L12 TiAl3 (Pm-3m) by r2SCAN+rVV10 -> formation energy -0.41 eV per atom [observed: TiAl3 (I4/mmm): formation enthalpy -35 kcal/mol (298 K)]
YFe₂Al (Pmma) by r²SCAN -> elongation of the equilibrium shape 1.07, flatness of the equilibrium shape 1.38, share of the equilibrium shape on its main form of face 32 %, mean surface energy of the equilibrium shape 1.52 J/m², formation energy of a 5 nm particle -0.022 eV per atom, sphericity of the equilibrium shape 0.92
Fe₂Co₁₃ (C2/m), (510) slab by r²SCAN -> surface energy 2.43 J/m²
Hf₂Se (P6₃/mmc) by r²SCAN -> shear modulus 74 GPa, Young's modulus 185 GPa
In₂GeSiSe₆ (P31m) by G₀W₀@r2SCAN (with r2SCAN's spin-orbit coupling added) -> computed least direct gap by G0W0 with spin-orbit coupling 1.99 eV, computed excess of the least direct gap over the band gap by G0W0 with spin-orbit coupling 0.26 eV
Ga₄SnO₇ (Pmn2₁), (101) slab by r²SCAN (remark: may be polar) -> surface energy 0.97 J/m²
HfZrP (Pnnm) by r²SCAN -> shear modulus 81 GPa, Young's modulus 206 GPa
BaSb₃ (C2/m) by r2SCAN+rVV10 -> formation energy -0.69 eV per atom
Na₃₂Mn₇O₂₈(CO₄) (P1) by r2SCAN+U (remark: the magnetic order is undecided) -> net magnetic moment 0.29 μB per atom
Mg₅MnRh₆ (Cmmm) by r²SCAN -> mean energy of a set of vacancies 1.51 eV
Li₂TaNbO₆ (R3), Hf_Ta defect by the study of a defect (r2SCAN, along one configuration coordinate) -> width of the defect's emission band at half its height, at 300 K 0.73 eV, defect's Huang-Rhys factor 24.6
Bi3InSn2Se8 (C2/m) by r2SCAN+rVV10 -> formation energy -0.48 eV per atom
CdC₂O₂N₂H₆I₂ (P-1), (100) slab by r2SCAN+rVV10 -> surface energy 0.24 J/m²
Sb₂Te₃ (P-3m1) by r2SCAN+rVV10 -> shear modulus 16 GPa, Young's modulus 41 GPa [observed: Sb2Te3 (R-3m): shear modulus 18 GPa (polycrystal, 300 K, resonant ultrasound), Young's modulus 45 GPa (polycrystal, 300 K, resonant ultrasound)]
AgZn₂BO₄ (I-42m) by r²SCAN -> computed band gap 0.94 eV
Zr7GeO16 (P1) by HSE -> computed band gap with spin-orbit coupling 5.33 eV